[DFT-PBEsol] GaNi₆Ta (space group P4/mmm) (remark: without LO-TO splitting): top zone-centre optical mode = 276 1/cm
[DFT-PBEsol] ordered In₀.₇₅Al₀.₂₅Sb₀.₅As₀.₅ (space group C2) (remark: without LO-TO splitting): top zone-centre optical mode = 330 1/cm
[PET-MAD-S 1.6 (machine-learned potential)] B20 NiSi (space group P213), +2.4% uniaxial strain along [001] (remark: without LO-TO splitting): top zone-centre optical mode = 389 1/cm [experiment: NiSi (Pnma): highest zone-centre phonon 398 cm⁻¹ (film, Raman scattering at room temperature)]
[DFT-PBEsol] CuAcOTe (space group P4/nmm), ε_biax = +2% in the (001) plane (remark: without LO-TO splitting): top zone-centre optical mode = 381 1/cm
[DFT-HSE06] CdPt₃ (space group Pm3̄m) (remark: without LO-TO splitting): top zone-centre optical mode = 191 1/cm
[r2SCAN+D4] AlNaS₂ (space group R3̄m) (remark: without LO-TO splitting): top zone-centre optical mode = 445 1/cm
[DFT-r2SCAN] Zr3GeO8 (space group I-42m), +0.75% shear strain between [001] and [110] (remark: without LO-TO splitting): top zone-centre optical mode = 764 1/cm
[DFT-HSE06] CdCaPH (space group R3̄m) (remark: without LO-TO splitting): top zone-centre optical mode = 1188 1/cm
[DFT-PBEsol] ZnC₄H₄O₄ (space group C2) (remark: without LO-TO splitting): top zone-centre optical mode = 3023 1/cm
[DFT-r2SCAN] Ag5Pt (space group Pmmm) (remark: without LO-TO splitting): top zone-centre optical mode = 170 1/cm
[DFT-PBEsol] Mg₃BeSeTeS₂ (space group Cm), +1.6% [010] uniaxial strain (remark: without LO-TO splitting): top zone-centre optical mode = 497 1/cm
[DFT-r2SCAN] BaSeBr (space group Immm), -3% [010] uniaxial strain (remark: without LO-TO splitting): top zone-centre optical mode = 272 1/cm
[PET-OMAD-S (machine-learned potential)] GaCdCuS₃ (space group Cm), ε_biax = +1.5% in the (001) plane (remark: without LO-TO splitting): top zone-centre optical mode = 359 1/cm
[DFT-r2SCAN] PtNaPS₄ (space group I4/mcm), at 1 GPa (remark: without LO-TO splitting): top zone-centre optical mode = 579 1/cm
[MACE-MPA-0 (machine-learned potential)] BaZnS2O8 (space group R-3) (remark: without LO-TO splitting): top zone-centre optical mode = 1085 1/cm
[HSE12s] ZnCuZr₂ (space group P4/mmm), at the lattice parameters of Zr₂AuZn (remark: without LO-TO splitting): top zone-centre optical mode = 156 1/cm
[HSE06+D3] Cd2Al2S2Se3 (space group P-3m1) (remark: without LO-TO splitting): top zone-centre optical mode = 574 1/cm
[DFT-PBEsol] Be2CdZnSe4 (space group R3m) (remark: without LO-TO splitting): top zone-centre optical mode = 545 1/cm
[DFT-r2SCAN] ordered Cs₂PtSTe₀.₅Se₀.₅ (space group Cm), at 4 GPa (remark: without LO-TO splitting): top zone-centre optical mode = 325 1/cm
[DFT-PBEsol] Cd3ZnS3Se (space group P3m1) (remark: without LO-TO splitting): top zone-centre optical mode = 320 1/cm
[DFT (LDA)] Cu₃Te₂ (space group P3̄m1) (remark: without LO-TO splitting): top zone-centre optical mode = 196 1/cm
[DFT-PBEsol] SrBa₅S₂Se₄ (space group C2/m) (remark: without LO-TO splitting): top zone-centre optical mode = 209 1/cm
[DFT-PBEsol] dreyerite (BVO), ε_biax = -1.6% in the (001) plane (remark: without LO-TO splitting): top zone-centre optical mode = 877 1/cm [experiment: unstrained BiVO4 (I41/amd): highest zone-centre phonon 858 cm⁻¹ (Raman)]
[DFT-PBEsol] CuAgV₄C₂ (space group P6̄m2) (remark: without LO-TO splitting): top zone-centre optical mode = 740 1/cm